Computed values

Compound	Space group	Case	Method	Remark	Result	measured
trigonal MoSTe	P3m1	-	rev-vdW-DF2	-	electronic DOS in a window of about ±0.2 eV centered on the Fermi energy 0.395 states/eV per atom	-
Heusler TiCo₂Al	-	-	LDA	-	electronic DOS in a window of about ±0.2 eV centered on the Fermi energy 0.750 states/eV per atom; avg. Fermi velocity vF 2.542 10⁵ m/s; spin polarization ratio near the Fermi energy 23.73 %; max. atomic spin moment ms 0.387 μB	ordered moment = 0.35 μB (for Co)
tetragonal Au₈Ag	I4/mmm	-	r²SCAN+rVV10	-	electronic DOS in a window of about ±0.2 eV centered on the Fermi energy 0.235 states/eV per atom	-
tetragonal KCu₄S₃	P4/mmm	+2% biaxial strain parallel to (001), zero out-of-plane strain	MS-PBEl	-	electronic DOS in a window of about ±0.2 eV centered on the Fermi energy 0.530 states/eV per atom	-
monoclinic Hf₂CoGe₂	C2/m	at p = 15 GPa	r2SCAN	-	electronic DOS in a window of about ±0.2 eV centered on the Fermi energy 0.476 states/eV per atom	-
monoclinic HfNb₂MoC₄	C2/m	under uniaxial strain of +0.75% in the [001] direction	r2SCAN	-	electronic DOS in a window of about ±0.2 eV centered on the Fermi energy 0.406 states/eV per atom; strain energy 0.713 meV per atom; tension-positive uniaxial stress 2.829 GPa	-
MgNi4Ga3	R-3m	at 4 GPa	r2SCAN	-	electronic DOS in a window of about ±0.2 eV centered on the Fermi energy 0.419 states/eV per atom	-
tetragonal Cu₄Si	I4/m	under uniaxial strain of -0.5% in the [110] direction	r2SCAN	-	electronic DOS in a window of about ±0.2 eV centered on the Fermi energy 0.246 states/eV per atom	-
tetragonal WNi₅Al₄	P4/mmm	-	r²SCAN+SOC	-	electronic DOS in a window of about ±0.2 eV centered on the Fermi energy 0.588 states/eV per atom	-
orthorhombic TaTi₂Cr₄Mo	Pmmm	-	WC	-	electronic DOS in a window of about ±0.2 eV centered on the Fermi energy 1.151 states/eV per atom	-
MgZnLa2Ge2	Immm	on the lattice of MgZnLa2Sn2	optB86b-vdW	-	electronic DOS in a window of about ±0.2 eV centered on the Fermi energy 0.494 states/eV per atom	-
CoNiC2	Pm	-	PBEsol+SOC	-	electronic DOS in a window of about ±0.2 eV centered on the Fermi energy 0.791 states/eV per atom	-
hexagonal NbTaAl	P6₃/mmc	-	PBEsol	-	electronic DOS in a window of about ±0.2 eV centered on the Fermi energy 0.690 states/eV per atom; VRH shear modulus G 66.65 GPa; modulus of elasticity (Hill average) 177.7 GPa; elastic stiffness c11 277.6 GPa; elastic stiffness c12 164.1 GPa; elastic stiffness c13 82.56 GPa	-
tetragonal Ti₃WCoAl₅	P4mm	-	PBEsol	-	electronic DOS in a window of about ±0.2 eV centered on the Fermi energy 0.731 states/eV per atom	-
CsCl-type RuAl	-	applied [001]–[110] shear of +3%	LAK	-	electronic DOS in a window of about ±0.2 eV centered on the Fermi energy 0.771 states/eV per atom; avg. Fermi velocity vF 5.671 10⁵ m/s; strain energy 4.901 meV per atom; σ_shear 3.863 GPa	-
hexagonal HfTe₂	P6₃mc	-	rev-vdW-DF2	-	electronic DOS in a window of about ±0.2 eV centered on the Fermi energy 0.297 states/eV per atom	-
cubic TiIrCuIn	F4̄3m	-	SCAN	-	electronic DOS in a window of about ±0.2 eV centered on the Fermi energy 0.785 states/eV per atom; avg. Fermi velocity vF 3.150 10⁵ m/s	-
tetragonal MgPdPtGe₂	I4̄m2	-	r2SCAN	-	electronic DOS in a window of about ±0.2 eV centered on the Fermi energy 0.393 states/eV per atom	-
cubic Mg₂Sc₆O	Fm3̄m	-3.6% biaxial strain parallel to (001), zero out-of-plane strain	r2SCAN	-	electronic DOS in a window of about ±0.2 eV centered on the Fermi energy 0.920 states/eV per atom; strain energy 27.25 meV per atom; average in-plane normal stress (+ tensile, − compressive) -6.337 GPa	-
rhombohedral RbPrSe₂	R3̄m	at p = 0.5 GPa	mBEEF	doubtful	electronic DOS in a window of about ±0.2 eV centered on the Fermi energy 0.944 states/eV per atom	-
trigonal AuPd₂CuSn₂	P3m1	under uniaxial strain of +0.5% in the [11̄00] direction	PBEsol	-	electronic DOS in a window of about ±0.2 eV centered on the Fermi energy 0.320 states/eV per atom; strain energy 0.099 meV per atom; tension-positive uniaxial stress 0.228 GPa	-
trigonal ScAlSi₂	P3̄m1	-	r²SCAN+SOC	-	electronic DOS in a window of about ±0.2 eV centered on the Fermi energy 0.239 states/eV per atom	-
tetragonal Ba₂AlO₄	I4/mmm	fixed Ba₂InO₄ cell	LDA	-	electronic DOS in a window of about ±0.2 eV centered on the Fermi energy 0.984 states/eV per atom	-
Cd5S2Se3	I4/mmm	-1.2% uniaxial strain along [001]	WC	-	electronic DOS in a window of about ±0.2 eV centered on the Fermi energy 0.232 states/eV per atom; strain energy 1.279 meV per atom; tension-positive uniaxial stress -1.595 GPa	-